## In5As3SO2 (Pmm2), +0.8% uniaxial strain along [100]
DFT (PBEsol) results
elastic strain energy: 0.366 meV atom⁻¹
uniaxial stress (+ tensile, − compressive): 0.563 GPa

## CaB$_2$C$_2$ (Pnnm)
revTPSS results
formation energy from the elements: -0.27 eV per atom

## Sr$_2$GeTe$_5$ (Cm)
DFT (PBEsol) results
volumetric mass density: 5.547 g/cm3
mean nearest-neighbor separation: 2.916 angstrom
lattice parameter along the a axis: 8.320 angstrom
lattice parameter b: 11.19 angstrom
unit-cell edge length c: 7.052 angstrom
β angle of the conventional unit cell: 126.1 °

## BiP$_3$S$_6$ (P2$_1$/m)
rVV10 results
formation energy from the elements: -0.19 eV per atom

## bcc Mo, +1.5% [001] uniaxial strain
DFT (r2SCAN) results
mean atomic volume: 15.8 Å³ per atom
experiment: unstrained Mo (Im-3m): volume = 15.58 Å³/atom (diffraction)

## HgZnSe2 (R3m)
DFT (r2SCAN) results
volumetric mass density: 6.777 g/cm3
mean nearest-neighbor separation: 2.509 angstrom
lattice parameter along the a axis: 4.171 angstrom
unit-cell edge length c: 20.68 angstrom
Se-site bond length averaged over the 4 nearest neighbours: 2.569 angstrom

## PdSrP (P6$_3$/mmc)
PBEsol+SOC results
mean atomic volume: 21.5 Å³ per atom

## AlAu$_2$Mg$_2$ (C2/m)
MACE-MPA-0 (machine-learned potential) results
maximum zone-centre phonon frequency ω$_{max}$ of the modelled cell: 340.0 cm⁻¹

## IrRu$_2$V$_3$ (C2/m), same cell size and shape as V$_3$Co$_2$Ir
hybrid DFT (HSE06) results
electronic density of states near the Fermi level (within about 0.2 eV): 0.821 states/eV per atom

## ZnHgCdS$_3$ (Pmm2)
Stillinger-Weber (force field) results
remark: without LO-TO splitting
highest optical phonon frequency at Γ: 440 cm⁻¹

## Al$_2$In$_3$AsSb$_4$ (R3m), -1.5% biaxial strain parallel to (0001)
DFT (r2SCAN) results
elastic strain energy: 4.899 meV atom⁻¹
mean in-plane stress (negative in compression): -1.701 GPa

## KAgSiF6 (P312), on the lattice of RbAgSiF6
HISS results
theoretical lowest direct band-gap energy E$_{dir}$: 6.311 eV